First-principles data

crystal  symmetry  case  method  remark  result  experiment
(101̄0) Ti₂PtAl₃ surface  P6₃/mmc  slab thickness = 13.4 Å  DFT-HSE06  -  computed band gap 0.00 eV  -
(0 0 1) AlP surface  P4₂/mnm  slab thickness = 7.8 Å  WC  -  ionization potential 5.75 eV  -
SrV₂P₄O₁₄  P1̄  N at the O position (N(O)) (site 5 of 7), 1 out of 28  DFT-r2SCAN  -  lattice constant a 4.827 Å; lattice constant b 7.127 Å; lattice constant c 7.863 Å; mean distance from the doped site to its nearest neighbour 1.594 Å; change in volume per atom 0.075 %  -
PdNiAuIn  Pmmm  neutral Au monovacancy (VAu), 32-atom supercell, referenced to the pure elements  DFT-r2SCAN  -  defect formation energy 1.40 eV  -
Mn₂ZrCSi  Cmcm  B at the C position (BC), 1 out of 6  DFT-PBEsol  -  lattice constant a 3.512 Å; lattice constant b 10.29 Å; lattice constant c 6.808 Å; mean distance from the doped site to its 2 nearest neighbours 1.868 Å; change in volume per atom 0.582 %  -
(112̄0) Mg₂CdHgSe₄ surface  P3m1  slab thickness = 10.7 Å  DFT-HSE06  -  ionization potential 6.18 eV  -
MgLaInSiO₆  I4̄  -  DFT-PBEsol  -  volume 10.5 Å³ per atom  -
BaIr₂BP  I4mm  C at the B position (CB), 1 out of 5  DFT-HSE06  -  substitution energy 1.96 eV  -
(101̄0) AuRhO₂ surface  P6₃/mmc  slab thickness = 10.6 Å  DFT-r2SCAN  -  ionization potential 4.99 eV  -
MnP-type PdGe  Pnma  -  r²SCAN+rVV10  -  density of states within about 0.4 eV of the Fermi level 0.270 states/eV per atom  -
ZrTiSn₂Se₈  P3m1  Pb at the Sn position (PbSn) (site 2 of 2), 1 out of 6  HSE06+D3(BJ)  doubtful: it includes the strain energy of another functional's geometry  substitution energy 1.35 eV  -
Co₂GeSi  R3  -  HISS  -  computed gap between filled and empty levels 0.000 eV  -
LaAlWO₆  P312  -  r²SCAN+D3(BJ)  -  mean electron mass 1.27 electron masses  -
C₃NH₅Br  -  freestanding sheet  DFT-r2SCAN  -  ionization potential 7.01 eV  -
HfMoSi  Pnma  -  DFT (LDA)  doubtful: it includes the strain energy of another functional's geometry  energy of formation -0.73 eV per atom  -
TiCo₆Al₅  Cmmm  -  DFT-PBEsol  -  density of states within about 0.4 eV of the Fermi level 0.613 states/eV per atom  -
La₂ScPt₂  P4/mbm  Zn at the Pt position (ZnPt), 1 out of 12  DFT-r2SCAN  -  lattice constant a 7.760 Å; lattice constant c 4.158 Å; mean distance from the doped site to its 9 nearest neighbours 3.103 Å; change in volume per atom 0.459 %  -
NbTe₂  P6₃/mmc  freestanding sheet, 2 layers thick  rVV10  -  cleavage energy 0.54 J/m²  -
(112̄0) MgHf₂C surface  R3̄m  slab thickness = 9.8 Å  DFT-r2SCAN  -  density of states within about 0.2 eV of the Fermi level 0.692 states/eV per atom  -
kesterite Cu₂ZnSnSe₄  -  -  HSE12  -  computed gap between filled and empty levels 1.127 eV  -
LiIrF₆  R3̄  -  PBEsol+SOC  -  net moment 0.15 μB per atom  -
(0001) TaAlSi surface  P3₂12  slab thickness = 11.2 Å  rev-vdW-DF2  -  work function 4.18 eV  -
(0001) Pt₃Sn surface  P6₃/mmc  slab thickness = 6.9 Å  TASK  -  density of states within about 0.2 eV of the Fermi level 0.875 states/eV per atom  -
Mg₂CdZn₂Te₅  I4̄m2  -  DFT-HSE06  -  volume 32.1 Å³ per atom  -
HfZrPtSe₆  Cm  -  HSE12+SOC  -  computed band gap 1.32 eV  -
MgCd₄S₂Se₃  Cm  In at the Cd position (InCd) (site 2 of 4), 1 out of 12  DFT-HSE06  doubtful: it includes the strain energy of another functional's geometry  substitution energy 1.16 eV  -
(1 0 0) Pb₂FeTaO₆ surface  I4/m  slab thickness = 11.2 Å  r²SCAN+rVV10  not the ground state  ionization potential 5.52 eV  -
Fe₂TiO₅  C2/c  -  DFT-PBEsol  -  computed widest gap near the Fermi level 0.512 eV; computed gap between filled and empty levels 0.512 eV  Fe2TiO5 (Cmcm): band gap = 2.1 eV
(1 0 0) CuNiO₂ surface  C2/m  slab thickness = 9.7 Å  MACE-MPA-0 (machine-learned potential)  -  surface energy 0.82 J/m²  -
CrRhAs  P6̄2m  -  DFT-r2SCAN  not the ground state  density of states within about 0.2 eV of the Fermi level 0.459 states/eV per atom; spin polarisation near the Fermi level 44.66 %; largest spin moment on one atom 3.630 μB  ordered moment = 2.21 μB (for Cr, 3.5 K, neutron powder diffraction)
PdAsO₄  I4₁md  Sn at the As position (SnAs), 1 out of 6  r²SCAN+SOC  -  density of states within about 0.4 eV of the Fermi level 0.297 states/eV per atom  -
Mg₃Zn₂Sn  P4/mmm  -  optB88-vdW  doubtful  density of states within about 0.4 eV of the Fermi level 0.339 states/eV per atom  -